{"formula": "GeBi₂SeTe₃", "sg": "R3m", "case": "under biaxial strain of +1.2% in the (11-20) plane", "xc": "rVV10", "cell volume per atom [Å³ per atom]": 33.2}
{"formula": "ZnMg₆O₇", "sg": "I4/mmm", "case": "under biaxial strain of +1.6% in the (110) plane", "xc": "PET-OMAD-S (machine-learned potential)", "cell volume per atom [Å³ per atom]": 9.6}
{"formula": "Ti₂BaO₅", "sg": "Pmmn", "xc": "PET-MAD-S 1.6 (machine-learned potential)", "cell volume per atom [Å³ per atom]": 15.0, "measured": "Ti2BaO5 (C2): volume = 12.70 Å³/atom (293 K, diffraction)"}
{"formula": "BN", "sg": "F-43m", "case": "under biaxial strain of +2.4% in the (110) plane", "xc": "PBEsol", "cell volume per atom [Å³ per atom]": 6.1, "measured": "unstrained BN (F-43m): volume = 5.91 Å³/atom (diffraction)"}